Computed values

PBE run on Cs1 Na1 Se1 (P4/nmm, #129) finished: volume per atom = 34.7 Å³ per atom [experimental value: volume = 33.56 Å³/atom (diffraction)]
r²SCAN run on AlVO4 (F-43m) finished: volume per atom = 20.9 Å³ per atom
r2SCAN+U run on Sr5Co2Fe2O11 (Cm) finished: volume per atom = 13.3 Å³ per atom
r2SCAN+rVV10 run on BiMnS2Br (C2/m) finished: volume per atom = 23.2 Å³ per atom
optB86b-vdW run on ilmenite silver antimonate finished: volume per atom = 14.0 Å³ per atom [experimental value: AgSbO3 (Fd-3m): volume = 13.44 Å³/atom (298 K, diffraction)]
r2SCAN+U+rVV10 run on Sr2Mn2O5 (Pbam) finished: volume per atom = 12.4 Å³ per atom [experimental value: volume = 12.58 Å³/atom (diffraction)]
r²SCAN run on Al2 H7 Na1 (Imma, #74) finished: volume per atom = 10.1 Å³ per atom
r2SCAN+rVV10 run on Ba1 Cu3 Ge3 Mn1 (P4/nmm, #129) finished: volume per atom = 18.2 Å³ per atom
r2SCAN+U run on Fe1 Mo2 O7 (P63/m, #176) finished: volume per atom = 19.1 Å³ per atom
HSE06 run on Ca2 O6 Si1 Ti1 (P21/c, #14) finished: volume per atom = 10.1 Å³ per atom [experimental value: Ca2 O6 Si1 Ti1 (Fm-3m): volume = 10.17 Å³/atom (diffraction)]
r2SCAN+rVV10 run on Cd2 Mg1 S3 (Cmc21, #36) finished: volume per atom = 24.1 Å³ per atom
PBE run on B1 U1 (C2/m, #12) finished: volume per atom = 13.3 Å³ per atom
HSEsol run on Na1 Nb1 Se2 (P63/mmc, #194) finished: volume per atom = 19.7 Å³ per atom [experimental value: volume = 20.10 Å³/atom (diffraction)]
PBE run on sodium peroxide (NaO) (Cmce, #64) finished: volume per atom = 13.5 Å³ per atom [experimental value: NaO (P-62m): volume = 12.48 Å³/atom (diffraction)]
r2SCAN+rVV10 run on cadmium arsenide (Cd3As2) (Cmcm, #63) finished: volume per atom = 25.0 Å³ per atom [experimental value: Cd3As2 (I41/acd): volume = 25.36 Å³/atom (100 K, diffraction)]
HSE06 run on Ca4ZnO5 (P3m1) finished: volume per atom = 13.7 Å³ per atom
r2SCAN+U run on CoFeCrO4 (Imma) finished: volume per atom = 10.4 Å³ per atom
r2SCAN+U+rVV10 run on Br3 Cs1 Mo1 (I4/mcm, #140) finished: volume per atom = 33.9 Å³ per atom
r2SCAN+U run on Mo1 Nb1 O6 Sr2 (I4/m, #87) finished: volume per atom = 13.1 Å³ per atom
r2SCAN+rVV10 run on Ac1 La1 Te2 (R-3m, #166) finished: volume per atom = 35.5 Å³ per atom
r2SCAN+U run on CaYCrO4 (Cmc21) finished: volume per atom = 12.0 Å³ per atom
r²SCAN run on Fe1 O4 Re1 (P-1, #2) finished: volume per atom = 11.2 Å³ per atom
r²SCAN run on LaSbTe (Pnma) finished: volume per atom = 31.8 Å³ per atom
PBE run on Al1 Dy3 Pt5 (P-62m, #189) finished: volume per atom = 19.4 Å³ per atom